DFT results

Within DFT-r2SCAN, Sc2GaAlN4 (I-4) (under biaxial strain of +2.4% in the (001) plane) is found to have a length of lattice vector a of 4.812 Å, a length of lattice vector c of 8.786 Å, a calculated density of 3.962 g/cm3, an average nearest-neighbour interatomic distance of 1.970 Å, a smallest first-neighbour distance of gallium of 1.982 Å and a longest Ga–neighbour distance in the first coordination sphere of 1.982 Å.

Within DFT-r2SCAN, Li2YBiTe4 (P2/m) is found to have a length of lattice vector a of 7.538 Å, a cell parameter along the b axis of 4.376 Å, a length of lattice vector c of 7.610 Å, a calculated density of 5.777 g/cm3, an average nearest-neighbour interatomic distance of 3.071 Å and a lattice parameter β (conventional cell) of 109.7 degrees.

Within DFT-HSE06, Pb4SeTe3 (P4/mmm) (under biaxial strain of -1.5% in the (110) plane) is found to have a length of lattice vector a of 4.523 Å, a length of lattice vector c of 12.69 Å, a calculated density of 8.256 g/cm3, an average nearest-neighbour interatomic distance of 3.130 Å, a smallest first-neighbour distance of lead of 3.070 Å and a longest Pb–neighbour distance in the first coordination sphere of 3.275 Å.

Within DFT-r2SCAN, Ga3AlNAs3 (Pm) is found to have a length of lattice vector a of 6.209 Å, a cell parameter along the b axis of 3.749 Å, a length of lattice vector c of 6.591 Å, a calculated density of 5.140 g/cm3, an average nearest-neighbour interatomic distance of 2.205 Å and a lattice parameter β (conventional cell) of 90.55 degrees.

TiSi5Mo2Ru4 (I4/mmm) was studied in DFT-r2SCAN, where its length of lattice vector a equals 4.176 Å, its length of lattice vector c equals 18.07 Å, its calculated density equals 8.271 g/cm3 and its average nearest-neighbour interatomic distance equals 2.546 Å.

Within DFT-r2SCAN, Ca2YSe3 (C2/m) is found to have a length of lattice vector a of 7.147 Å, a cell parameter along the b axis of 4.127 Å, a length of lattice vector c of 10.23 Å, a calculated density of 4.469 g/cm3, an average nearest-neighbour interatomic distance of 2.920 Å and an average distance from Y to its 6 nearest neighbors of 2.908 Å.

Within DFT-PBEsol, Ti5Te (Cmmm) (P = 12 GPa) is found to have a length of lattice vector a of 4.251 Å, a cell parameter along the b axis of 12.43 Å, a length of lattice vector c of 3.551 Å, a calculated density of 6.493 g/cm3, an average nearest-neighbour interatomic distance of 2.687 Å and a smallest first-neighbour distance of titanium of 2.660 Å.

Within DFT-r2SCAN, CsLiI2 (P4/nmm) (uniaxial [001] strain of +3%) is found to have a length of lattice vector a of 5.609 Å, a length of lattice vector c of 10.97 Å, a calculated density of 3.788 g/cm3, an average nearest-neighbour interatomic distance of 3.116 Å, a smallest first-neighbour distance of lithium of 2.753 Å and a longest Li–neighbour distance in the first coordination sphere of 2.963 Å.

Hf3ZrCN3 (P3m1) was studied in DFT-r2SCAN, where its length of lattice vector a equals 3.178 Å, its length of lattice vector c equals 10.95 Å, its calculated density equals 11.81 g/cm3 and its average nearest-neighbour interatomic distance equals 2.270 Å.

Within DFT-r2SCAN, InGeO3 (P-31m) is found to have a length of lattice vector a of 5.316 Å, a length of lattice vector c of 5.959 Å, a calculated density of 5.362 g/cm3, an average nearest-neighbour interatomic distance of 1.862 Å and an average distance from Ge to its 3 nearest neighbors of 1.786 Å.

orthorhombic platinum silicide (Pnma) (uniaxial [001] strain of -1%) was studied in DFT-r2SCAN, where its length of lattice vector a equals 5.633 Å, its cell parameter along the b axis equals 3.628 Å, its length of lattice vector c equals 5.884 Å, its calculated density equals 12.33 g/cm3, its average nearest-neighbour interatomic distance equals 2.414 Å and its smallest first-neighbour distance of silicon equals 2.414 Å. In the lab, PtSi (Pnma) shows a = 5.61, b = 3.6, c = 5.95 Å (powder, X-ray diffraction, on the paper's own axes). In the lab, unstrained PtSi (MnP type, Pnma) shows a density of 12.394 g/cm³ (X-ray density).

chalcopyrite-type zinc germanium phosphide (under biaxial strain of -0.5% in the (110) plane) was studied in DFT-r2SCAN, where its length of lattice vector a equals 5.440 Å, its length of lattice vector c equals 10.68 Å, its calculated density equals 4.203 g/cm3, its average nearest-neighbour interatomic distance equals 2.332 Å, its smallest first-neighbour distance of zinc equals 2.351 Å and its longest Zn–neighbour distance in the first coordination sphere equals 2.357 Å. Experiment gives unstrained ZnGeP2 (chalcopyrite, I-42d) a = 5.465, c = 10.771 Å (298 K) and a density of 4.17 g/cm³.

MgTaRu2 (Fm-3m) was studied in DFT-r2SCAN, where its length of lattice vector a equals 6.225 Å, its calculated density equals 11.22 g/cm3 and its average nearest-neighbour interatomic distance equals 2.695 Å.

ScCoIr2B2 (Cccm) was studied in DFT-r2SCAN, where its length of lattice vector a equals 5.184 Å, its cell parameter along the b axis equals 9.249 Å, its length of lattice vector c equals 6.013 Å, its calculated density equals 11.75 g/cm3, its average nearest-neighbour interatomic distance equals 2.272 Å and its smallest first-neighbour distance of scandium equals 2.996 Å.

Within DFT-r2SCAN, CsRbOsO2F4 (Cm) (-1.5% biaxial strain in the (001) plane) is found to have a length of lattice vector a of 10.27 Å, a cell parameter along the b axis of 6.161 Å, a length of lattice vector c of 4.974 Å, a calculated density of 5.454 g/cm3, an average nearest-neighbour interatomic distance of 2.130 Å and a smallest first-neighbour distance of cesium of 3.027 Å.

In3Ga2Sb5 (R3m) was studied in DFT-r2SCAN, where its length of lattice vector a equals 4.518 Å, its length of lattice vector c equals 55.46 Å, its calculated density equals 5.552 g/cm3 and its average nearest-neighbour interatomic distance equals 2.738 Å.

VRu2Zn (P4/mmm) (at 8 GPa) was studied in DFT-r2SCAN, where its length of lattice vector a equals 2.962 Å, its length of lattice vector c equals 5.875 Å, its calculated density equals 10.26 g/cm3, its average nearest-neighbour interatomic distance equals 2.548 Å, its smallest first-neighbour distance of ruthenium equals 2.538 Å and its longest Ru–neighbour distance in the first coordination sphere equals 3.010 Å.

InAl4P3As2 (R3m) (P = 4.5 GPa) was studied in DFT-r2SCAN, where its length of lattice vector a equals 3.922 Å, its length of lattice vector c equals 48.08 Å, its calculated density equals 3.621 g/cm3, its average nearest-neighbour interatomic distance equals 2.364 Å, its smallest first-neighbour distance of indium equals 2.461 Å and its longest In–neighbour distance in the first coordination sphere equals 2.580 Å.

Within DFT-r2SCAN, cubic scandium nitride is found to have a length of lattice vector a of 4.510 Å, a calculated density of 4.270 g/cm3 and an average nearest-neighbour interatomic distance of 2.255 Å. Measurements on ScN (Fm-3m) find a = 4.509 Å (diffraction) and a density of 4.21 g/cm³ (B1).

Within DFT-r2SCAN, TiCo2Si (Fm-3m) is found to have a length of lattice vector a of 5.714 Å, a calculated density of 6.900 g/cm3 and an average nearest-neighbour interatomic distance of 2.474 Å. Experimentally, it has a = 5.747 Å (polycrystal, 295 K, X-ray diffraction).

Within DFT-PBEsol, HgHfPd (P4/nmm) is found to have a length of lattice vector a of 3.375 Å, a length of lattice vector c of 9.849 Å, a calculated density of 14.37 g/cm3 and an average nearest-neighbour interatomic distance of 2.815 Å.

Within DFT-r2SCAN, MgCN2 (R-3m) is found to have a length of lattice vector a of 3.255 Å, a length of lattice vector c of 14.13 Å, a calculated density of 2.472 g/cm3, an average nearest-neighbour interatomic distance of 1.467 Å and an average distance from Mg to its 6 nearest neighbors of 2.192 Å. When it is measured, a = 3.273, c = 14.128 Å (powder X-ray diffraction).

Within DFT-r2SCAN, zinc silicon nitride (R-3m) is found to have a length of lattice vector a of 2.819 Å, a length of lattice vector c of 14.88 Å, a calculated density of 5.911 g/cm3 and an average nearest-neighbour interatomic distance of 1.984 Å.

Within DFT-HSE06, ST12 germanium (under biaxial strain of +3% in the (001) plane) is found to have a length of lattice vector a of 6.116 Å, a length of lattice vector c of 6.954 Å, a calculated density of 5.564 g/cm3, an average nearest-neighbour interatomic distance of 2.517 Å, a smallest first-neighbour distance of germanium of 2.517 Å and a longest Ge–neighbour distance in the first coordination sphere of 2.542 Å. As measured, Ge (γ, tP12, P43212) has a density of 5880 kg/m³ (metastable, decompressed from high pressure). As measured, unstrained Ge (γ, tP12, P41212) has a = 5.93, c = 6.98 Å (metastable, decompressed from β-Ge).